DFT results

We ran an optimally tuned hybrid with spin-orbit coupling on TiSnO₄ (P-42₁m) and found that its calculated band gap is 3.9 eV.
When the (0001) Mn₅Co₆Ge surface (P-3m1) is calculated with r2SCAN meta-GGA, the surface energy is 2.2 J/m2.
We ran vdW-DF3-opt2 on ZrTe₂ (P-3m1) and found that its formation energy is -0.9 eV/atom. As measured, it has a formation enthalpy of -294.1 kJ/mol, or -1.016 eV/atom (powder, 298.15 K, fluorine combustion calorimetry).
When LiAg₄₀Au₁₅ (P1) is calculated with r2SCAN meta-GGA, the formation energy is -0.1 eV/atom.
We ran r2SCAN meta-GGA on PrAl₂₂O₃₄ (P1) and found that its shear modulus is 73 GPa and its Young's modulus is 189 GPa.
When Hf2NbSi2 (P4/mbm) is calculated with r2SCAN, with faces that a learned potential relaxed and DFT didn't, the formation energy of a 5 nm particle, from slabs that a learned potential relaxed and DFT didn't is -0.520 eV per atom.
When the (11-22) hexagonal Mn₅Si₃ surface is calculated with r2SCAN meta-GGA, the surface energy is 1.7 J/m2.
When the (210) ScMg₂Pt surface (Fm-3m) is calculated with r2SCAN meta-GGA (remark: perhaps lowered by a distortion), the surface energy is 1.0 J/m2.
When B2 PdAl (Pm-3m) is calculated with DFT (PBEsol), the bulk modulus is 172 GPa.
We ran the study of a defect in DD-RSH-CAM (with r2SCAN's lattice and size correction) on an interstitial Fe atom in ordered ZnSe₀.₇₅S₀.₂₅ (P-43m) and found that its defect's deepest level by DD-RSH-CAM, from the nearer band edge is 0.76 eV.
We ran the study of doping limits (r2SCAN, against HSE06's band edges) on In2GeS (I-42d) and found that its n-type doping limit below the conduction-band bottom is -0.70 eV, its p-type doping limit above the valence-band top is 0.42 eV and its lower doping limit is -0.70 eV.
When Ti2Rh3Cu (P4/mmm) is calculated with r2SCAN meta-GGA, the bulk modulus is 209 GPa.